DFT results

- orthorhombic PdPt5CoAl2 (Fmm2, orthorhombic): EAM (force field) incompressibility 231 GPa
- monoclinic ordered In0.25Al0.75P (Cm, monoclinic): HSE06 minimum distance between any two atoms 2.347 Å
- ZrSe3 (P21/m), W substituting for Zr, 1 in 12: SevenNet-l3i5 (machine-learned potential) (remark: doubtful: it includes the strain energy of another functional's geometry) ΔE_sub 4.23 eV
- Cd2HgZn3Se6 (P3m1): HSE06 calculated maximum gap around the Fermi energy 1.134 eV, calculated energy gap between occupied and unoccupied states 1.134 eV
- triclinic PbCdSn2Se4 (P-1, triclinic), neutral Se vacancy (V_Se) (next to 1 Cd, 2 Pb and 3 Sn), 32-atom cell, from the pure elements: GAM (remark: doubtful: it includes the strain energy of another functional's geometry) E_f 1.16 eV
- hexagonal Mg14ZnGa (P-6m2, hexagonal), neutral Mg vacancy (V_Mg) (next to 1 Ga, 10 Mg and 1 Zn), 48-atom cell, from the pure elements: r2SCAN (remark: doubtful) E_f 0.67 eV
- monoclinic ordered AgInS0.5Se1.5 (C2, monoclinic): r2SCAN Debye temperature from elastic constants 177.7 K
- monoclinic Ca3Ta3WN7Cl (Cm, monoclinic), middle pair: HISS D(E) averaged from about 0.4 eV below to about 0.4 eV above E_F 0.082 states/eV per atom
- tetragonal V5Al3 (100) (I4/mmm, tetragonal), 5.5 Å film: r2SCAN+D3(BJ)-ATM workfunction 4.53 eV
- cubic Hf4Co7Ge6 (Im-3m, cubic): r2SCAN unit-cell parameter a 7.779 Å
- cubic Y6In2CO (Fm-3m, cubic): vdW-DF3-opt1 D(E) averaged from about 0.4 eV below to about 0.4 eV above E_F 0.415 states/eV per atom
- rhombohedral Os7Ru2As6 (R3, rhombohedral): HSE06 D(E) averaged from about 0.4 eV below to about 0.4 eV above E_F 0.533 states/eV per atom
- monoclinic Mg2Au3Ag2Hg2 (Cm, monoclinic): r2SCAN ΔE_f -0.23 eV atom⁻¹
- orthorhombic ordered MgGe0.5Si0.5N2 (110) (Pmn21, orthorhombic), 8.4 Å film: HISS calculated E_g^dir 3.628 eV
- MgCd2HgTe4 (I-4), As substituting for Te, 1 in 16: HSE06 (remark: doubtful: the cells may be in different spin or electronic states, so their differences needn't come from the stated change) calculated maximum gap around the Fermi energy 1.200 eV
- VPt2SSe5, neutral Se vacancy (site 5 of 5) in a sheet, 27-atom cell: r2SCAN total spin magnetic moment of the cell 3 μ_B, highest spin moment of any atom 1.238 μ_B
- ScAu3 (Pmmn): WC ΔE_f -0.68 eV atom⁻¹
- monoclinic RbAuSeS2 (100) (C2/c, monoclinic), 12.1 Å film: HSE06 (remark: doubtful: the cells may differ in a second way, such as a distortion that only some of them made, so their differences needn't come from the stated change) calculated E_g^dir 2.628 eV
- cubic ZrAg2In (110) (Fm-3m, cubic), 4.7 Å film: PBEsol surface energy 1.19 J m-2
- tetragonal Zr2AgSe4 (I41/amd, tetragonal), Li at the Ag position (Li_Ag), 1 in 4: vdW-DF-C09 (remark: doubtful: it includes the strain energy of another functional's geometry) ΔE_sub -2.22 eV
- monoclinic Ag2HgGeTe2S2 (C2, monoclinic): LDA (remark: doubtful: it includes the strain energy of another functional's geometry) energy relative to the composition-weighted average of Ag2HgGeTe4 and Ag2HgGeS4 in their I-4 forms 34.62 meV per atom
- tetragonal V5MnSi2 (P-4m2, tetragonal), neutral vanadium vacancy (Vac_V) (site 2 of 2), 32-atom cell: PBEsol (remark: doubtful: the average over energy may be far from the value at the Fermi level itself, and can even change the other way) D(E) averaged from about 0.4 eV below to about 0.4 eV above E_F 0.826 states/eV per atom
- tetragonal Fe2Ge (110) (I4/mmm, tetragonal), 10.8 Å film: HISS (remark: doubtful: the cells may be in different spin or electronic states, so their differences needn't come from the stated change) workfunction 4.22 eV
- monoclinic Na2CrF4 (010) (P21/c, monoclinic), 4.7 Å film: SCAN+rVV10 (remark: doubtful: it includes the strain energy of another functional's geometry) surface energy 0.40 J m-2
- cristobalite-type germanium oxide (P41212, tetragonal), Br at the O position (Br_O), 1 in 16: DD-r2SCANH (remark: doubtful) calculated maximum gap around the Fermi energy 3.606 eV; vs lab value: undoped GeO2 (rutile, P42/mnm): band gap = 4.68 eV (10 K, optical absorption)
- orthorhombic Sc3FeC4 (010) (Immm, orthorhombic), 10.8 Å film: PBEsol net magnetic moment μ 0.03 μB/atom
- hexagonal Sc5Ge3 (P63/mcm, hexagonal), Sn at the Ge position (Sn_Ge), 1 in 12: PBEsol D(E) averaged from about 0.4 eV below to about 0.4 eV above E_F 0.677 states/eV per atom
- TiNb (P4/nmm), (110) surface, 9.2 Å film: PBEsol workfunction 4.60 eV
- monoclinic ZrPtSSe3 (Pm, monoclinic), isolated sheet, 3 layers: HSE06+D3 mean NN distance 2.486 Å, thickness t measured between outermost atomic centres 15.41 Å, average spacing between neighboring layers 6.090 Å
- orthorhombic Ti2MoGe2Si4 (C222, orthorhombic), Ga at the Ge position (Ga_Ge), 1 in 8: PBEsol D(E) averaged from about 0.4 eV below to about 0.4 eV above E_F 0.329 states/eV per atom
- monoclinic ScBi3O6 (P21/c, monoclinic), neutral O vacancy (V_O) (site 1 of 3), 40-atom cell, from the pure elements: r2SCAN+rVV10 E_f 3.93 eV
- TaTe4 (P4/mcc), V substituting for Ta, 1 in 8: r2SCAN+D3(BJ) (remark: doubtful: the moment doesn't fit the electron count, so bands are partly filled on this k-mesh) total spin magnetic moment of the cell 1.651 μ_B, highest spin moment of any atom 1.773 μ_B